First-principles data

formula, space group, system, theory, remark, result, observed
NbVC2, "R-3m, no. 166", -, DFT-PBE, -, density of states N(E) averaged over approximately EF ± 0.4 eV 0.455 states/eV per atom, -
AgInO, "Cmme, no. 67", -, WC, -, density of states N(E) averaged over approximately EF ± 0.4 eV 0.128 states/eV per atom, -
Pd3Ca2SrO6, "Cmmm, no. 65", -, DFT-PBE, -, density of states N(E) averaged over approximately EF ± 0.4 eV 0.405 states/eV per atom, -
Mn2CrSe3, "C2/m, no. 12", -, DFT-r2SCAN, -, density of states N(E) averaged over approximately EF ± 0.4 eV 0.341 states/eV per atom; DOS spin polarization near EF -94.48 %; largest on-site spin moment 4.094 μB, -
MoReTe4, "Pm, no. 6", -, DFT (LDA), -, density of states N(E) averaged over approximately EF ± 0.4 eV 0.486 states/eV per atom, -
L12 Pt3Zn, -, -, AM05, -, density of states N(E) averaged over approximately EF ± 0.4 eV 0.755 states/eV per atom, -
VNb2N3, "P-6m2, no. 187", (0001) in-plane biaxial strain of +3.6%, rSCAN, -, density of states N(E) averaged over approximately EF ± 0.4 eV 0.221 states/eV per atom, -
ordered Hf0.2Zr0.8S2, "R-3m, no. 166", -, DFT-PBE, -, density of states N(E) averaged over approximately EF ± 0.4 eV 0.227 states/eV per atom, -
Al2Ti3V3C4, "P3m1, no. 156", [0001]–[1-100] shear strain: +1.5%, DFT-PBE, -, density of states N(E) averaged over approximately EF ± 0.4 eV 0.445 states/eV per atom; E_strained − E_unstrained 1.162 meV/atom; shear stress 2.098 GPa, -
Ti6HfN7, "I4/mmm, no. 139", (001) in-plane biaxial strain of +1%, DFT-r2SCAN, -, density of states N(E) averaged over approximately EF ± 0.4 eV 0.418 states/eV per atom; E_strained − E_unstrained 3.851 meV/atom; average in-plane stress (tensile positive) 6.276 GPa, -
ordered NbS1.25Se0.75, "P3m1, no. 156", (0001) in-plane biaxial strain of +3%, DFT (LDA), doubtful, density of states N(E) averaged over approximately EF ± 0.4 eV 0.729 states/eV per atom, -
ScB2Sb3, "P-6m2, no. 187", in the unit cell of AlB2Sb3, PBE+D3(BJ), -, density of states N(E) averaged over approximately EF ± 0.4 eV 0.498 states/eV per atom, -
Mo2HfSrP6, "Pma2, no. 28", -, DFT-PBEsol, -, density of states N(E) averaged over approximately EF ± 0.4 eV 0.413 states/eV per atom, -
Co4NiSi10, C2/m, -0.8% uniaxial strain along [001], DFT-PBE, -, density of states N(E) averaged over approximately EF ± 0.4 eV 0.289 states/eV per atom; E_strained − E_unstrained 0.332 meV/atom; axial stress under uniaxial loading (tensile positive) -1.143 GPa, -
Ni4Ti3, "R-3, no. 148", -, DFT-r2SCAN, -, density of states N(E) averaged over approximately EF ± 0.4 eV 0.785 states/eV per atom, -
K3W4N12, Im-3m, at 8 GPa, DFT-r2SCAN, -, density of states N(E) averaged over approximately EF ± 0.4 eV 0.670 states/eV per atom, -
Sn6Mn6Mg, "P6/mmm, no. 191", "(0001)-plane biaxial strain: +2%, cell clamped out of plane", DFT-PBEsol, -, density of states N(E) averaged over approximately EF ± 0.4 eV 0.626 states/eV per atom; DOS spin polarization near EF -29.81 %; largest on-site spin moment 2.354 μB; E_strained − E_unstrained 11.26 meV/atom; average in-plane stress (tensile positive) 5.231 GPa, "unstrained Sn6Mn6Mg (P6/mmm): ordered moment 2.29 μB (single crystal, for Mn, 5 K, single-crystal neutron diffraction)"
MoTiZr2S8, "P2/m, no. 10", in the unit cell of Zr2TiMoSe8, DFT (LDA), -, density of states N(E) averaged over approximately EF ± 0.4 eV 0.456 states/eV per atom; largest on-site spin moment 0.000 μB, -
NiHgF3, Pm-3m, spins alternating (111) planes, BLYP+U, -, density of states N(E) averaged over approximately EF ± 0.4 eV 0.341 states/eV per atom; largest on-site spin moment 1.847 μB, -
SbB5N6, P3m1, -, DFT (LDA), -, density of states N(E) averaged over approximately EF ± 0.4 eV 0.059 states/eV per atom, -
Pd6ZrGe3Si3, "P-6m2, no. 187", -, DFT-r2SCAN, -, density of states N(E) averaged over approximately EF ± 0.4 eV 0.460 states/eV per atom, -
PtTiSe4, "P-3m1, no. 164", -, GFN1-xTB (tight binding), -, density of states N(E) averaged over approximately EF ± 0.4 eV 0.934 states/eV per atom, -
Pb6C5Ge, "P3m1, no. 156", -, DFT (LDA), doubtful: this method may have relaxed the cell to another structure than the given one, density of states N(E) averaged over approximately EF ± 0.4 eV 0.289 states/eV per atom, -
ordered Zr1.5Ti0.5N, "Pm, no. 6", (010) in-plane biaxial strain of +1.2%, rev-vdW-DF2, -, density of states N(E) averaged over approximately EF ± 0.4 eV 0.540 states/eV per atom, -
NiCo2RuSi8, "Cm, no. 8", at 12 GPa, DFT-PBEsol, -, density of states N(E) averaged over approximately EF ± 0.4 eV 0.322 states/eV per atom, -
RuBaO3, "Cmmm, no. 65", in the unit cell of SrRuO3, DFT-PBEsol, -, density of states N(E) averaged over approximately EF ± 0.4 eV 0.657 states/eV per atom; DOS spin polarization near EF 0.02 %; largest on-site spin moment 0.561 μB, -
CrHf2N3, "C2/m, no. 12", Immm-ordered, DFT (LDA), -, density of states N(E) averaged over approximately EF ± 0.4 eV 0.337 states/eV per atom; DOS spin polarization near EF -13.97 %; largest on-site spin moment 2.137 μB, -
Al7Cu3Ir2Ru2, "P4mm, no. 99", (100) in-plane biaxial strain of -1.2%, DFT-PBE, -, density of states N(E) averaged over approximately EF ± 0.4 eV 0.291 states/eV per atom; average in-plane stress (tensile positive) -3.296 GPa, -
TaWMo2Si8, Cmm2, at 6 GPa, DFT (LDA), -, density of states N(E) averaged over approximately EF ± 0.4 eV 0.233 states/eV per atom, -
CuO, Fm-3m, -, DFT-PBEsol, -, density of states N(E) averaged over approximately EF ± 0.4 eV 0.755 states/eV per atom, -
ReMo3S5Se3, "P3m1, no. 156", -, PBE+D3(BJ), -, density of states N(E) averaged over approximately EF ± 0.4 eV 0.248 states/eV per atom; DOS spin polarization near EF 19.21 %; largest on-site spin moment 0.343 μB, -
Na6Se5O, "P31m, no. 157", in the unit cell of Na6S5O, PBE+D3(BJ), doubtful, density of states N(E) averaged over approximately EF ± 0.4 eV 0.247 states/eV per atom, -